DFT results

AM05 run on wurtzite gallium(III) arsenide in P6₃mc, #186, +2.4% uniaxial strain along [0001] (remark: doubtful: the gap is so narrow that the bands may be crossed or inverted) finished: calculated direct band gap = 0.115 eV; vs observed: unstrained GaAs (F-43m): band gap 1.42 eV (298 K, direct)
HSE06@PBE run on GeSiO4 in I-4 finished: calculated direct band gap = 6.776 eV
PBE0@PBE run on monoclinic HfPtS₄ in P2/m, #10, +2% biaxial strain in the (100) plane finished: calculated direct band gap = 2.448 eV
PBE0 run on In2CH2 in I-4m2, on the lattice of Y2CH2 finished: calculated direct band gap = 2.194 eV
LDA run on tetragonal YGaAl₂N₄ in P4̄2m, #111 finished: calculated direct band gap = 2.596 eV
GW (G0W0@PBE) run on BN in Fmm2 finished: calculated direct band gap = 6.235 eV; vs observed: BN (hexagonal (layered), P63/mmc): smallest direct gap 6.42 eV (film, 300 K, photocurrent excitation spectroscopy)
PBE0@PBE run on rhombohedral zinc silicon nitride in R3m, #160, +2.4% biaxial strain in the (0001) plane finished: calculated direct band gap = 2.640 eV
HSE06@PBE run on BSb in F-43m finished: calculated direct band gap = 3.524 eV
PBE+D3(BJ) run on trigonal ordered GaSe₀.₇₅S₀.₂₅ in P3m1, #156, -3.6% biaxial strain in the (0001) plane, other dimensions held finished: calculated direct band gap = 1.641 eV
LAK run on BiPTa2O4Se4 in Cm finished: calculated direct band gap = 2.053 eV
HSE06 run on trigonal ScGe₂SbSe₅ in P3m1, #156 finished: calculated direct band gap = 0.985 eV
HSE06@PBE run on trigonal ordered GaTe₀.₂₅Se₀.₇₅ in P3m1, #156, +1.6% biaxial strain in the (0001) plane finished: calculated direct band gap = 0.667 eV
r2SCAN run on trigonal ordered Mg₀.₅Zn₀.₅O in P3m1, #156 finished: calculated direct band gap = 2.374 eV; vs observed: Mg0.5Zn0.5O (alloy, P63mc): band gap 4.5 eV (film)
PBE run on tetragonal LiMg₆GaO₈ in P4/mmm, #123, -1% uniaxial strain along [110] finished: calculated direct band gap = 2.880 eV
HSE06@PBE run on orthorhombic silver niobium oxide in Cmcm, #63, +1% uniaxial strain along [001], other dimensions held finished: calculated direct band gap = 2.909 eV; vs observed: unstrained AgNbO3 (Pbcm): band gap 2.8 eV (polycrystal, UV-vis absorption)
LDA run on hexagonal stannic oxide in P6₃mc, #186 finished: calculated direct band gap = 1.891 eV; vs observed: SnO2 (rutile, P42/mnm): band gap 3.8 eV (powder, UV-vis-NIR diffuse reflectance)
HSE06@PBE run on lead dibromide, sheet finished: calculated direct band gap = 4.021 eV
HSE06 run on InSbSeTe₂, sheet finished: calculated direct band gap = 1.200 eV
PBE+U run on rhombohedral ordered Ba₀.₅Sr₀.₅TiO₃ in R3m, #160, +1% biaxial strain in the (0001) plane finished: calculated direct band gap = 2.556 eV; vs observed: Ba0.5Sr0.5TiO3 (alloy, Pm-3m): smallest direct gap 3.96 eV (film, optical transmittance)
PBEsol run on Ba2TiSnO6 in Pmm2, +1.6% uniaxial strain along [001] finished: calculated direct band gap = 2.436 eV
HSE06 run on rutile germanium oxide in P4₂/mnm, #136 finished: calculated direct band gap = 3.654 eV; vs observed: band gap 4.68 eV (rutile)
PBE0@PBE run on hexagonal ordered InSe₀.₅S₀.₅ in P6̄m2, #187, +1.5% biaxial strain in the (0001) plane finished: calculated direct band gap = 1.561 eV
HSE06@PBE run on ordered MoSe₁.₅S₀.₅, sheet finished: calculated direct band gap = 2.115 eV
HSE06@PBE run on monoclinic ordered GeS₀.₅Se₀.₅ in P2₁/m, #11 finished: calculated direct band gap = 1.613 eV; vs observed: GeS0.5Se0.5 (alloy, Pnma): smallest direct gap 1.38 eV (polarised absorption and photoreflectance)
GW (G0W0@PBE) run on orthorhombic ordered SnS₀.₅Se₀.₅ in Pmn2₁, #31, -1% biaxial strain in the (010) plane finished: calculated direct band gap = 1.040 eV
LDA run on GeSi5N8 in I-4 finished: calculated direct band gap = 3.748 eV
PBE run on monoclinic Pb₂P₂S₇ in C2, #5, +1% uniaxial strain along [001], other dimensions held finished: calculated direct band gap = 1.967 eV
HSE06@PBE run on hexagonal molybdenum sulfide selenide in P6̄m2, #187, +1.5% biaxial strain in the (0001) plane, other dimensions held finished: calculated direct band gap = 1.857 eV
GW (G0W0@PBE) run on tetragonal barium disulfide in I4/mmm, #139 finished: calculated direct band gap = 2.628 eV
HSE06@PBE run on trigonal Ga₂InN₃ in P3̄m1, #164, +1% uniaxial strain along [11-20] finished: calculated direct band gap = 2.019 eV
PBE run on trigonal yttrium oxide sulfide, -1% biaxial strain in the (11-20) plane finished: calculated direct band gap = 3.379 eV
HSE06@PBE run on cubic KYHf₂O₆ in Fm3̄m, #225 finished: calculated direct band gap = 4.454 eV